DFT results

Calculations on P_Si (site 4 of 5) in ordered Sn0.375Si0.625 (R3m) (+1.6% biaxial strain in the (0001) plane, 1/20 doping) with DFT-PBEsol (remark: doubtful: it includes the strain energy of another functional's geometry) yield a substitutional energy of 0.3 eV.

With DFT (LDA), we obtain for neutral V_N (site 8 of 8) in GeSi2N4 (Pm) (supercell of 28 atoms) (remark: doubtful) a net spin magnetisation per cell of 0.500 Bohr magnetons and a largest single-site spin moment (m_max) of 0.102 Bohr magnetons.

Experiment gives Fe0.5Ni0.5 (alloy, Fm-3m) a saturation moment per atom of 1.69 μB (experimental value quoted from Swartzendruber et al.). Calculations on FeNi (P4/mmm) with DFT-PBEsol yield a total magnetic moment per atom of 1.6 Bohr magnetons per atom.

Calculations on a two-dimensional crystal of Sn2HfS5Se (Cm) (1-layer) with r²SCAN+D3(BJ) (remark: doubtful) yield a VBM depth below vacuum of 6.6 eV.

Calculations on the (11-20) surface of RuIrCo (P3m1) (5.3 Å film) with DFT (LDA) yield a work function Φ of 5.0 eV.

With HSE03, we obtain for a (11-20)-oriented C2Si surface (P3m1) (7.4 Å thick) a work function Φ of 4.8 eV.

Experiment gives LiI (Fm-3m) an electron affinity of 1.4 eV. Calculations on the (10-10) surface of LiI (P63mc) (15.8 Å film) with PBE+D3(BJ) yield an electron affinity of 2.2 eV.

With DFT-PBEsol, we obtain for the (010) surface of TiNb2N3 (Cmcm) (15.3 Å film) a work function Φ of 3.7 eV.

Calculations on CaMgGe2Si2 (R3m) with DFT-PBEsol yield a density of electronic states g(E) within roughly 0.2 eV on either side of the Fermi level of 0.210 states/eV per atom, a G_Hill of 36.50 GPa, an E_VRH of 91.34 GPa, an elastic constant C11 of 123.0 GPa, an elastic constant C12 of 46.40 GPa and an elastic constant C13 of 32.40 GPa.

With DFT-PBEsol, we obtain for a (11-20)-oriented NiPd surface (R-3m) (5.4 Å thick) a work function Φ of 4.6 eV.

With DFT-r2SCAN, we obtain for a (010)-oriented NiPdCoFe3 surface (Amm2) (3.6 Å thick) a work function Φ of 4.5 eV.

Calculations on N substituting for O in In2CO (P3m1) (1 in 9) with DFT-PBE yield a cell length a of 3.680 Å, a lattice parameter c of 5.802 Å, a mean dopant–neighbour distance over the 4 closest atoms of 2.208 Å and a relative change in mean atomic volume of -0.279 %.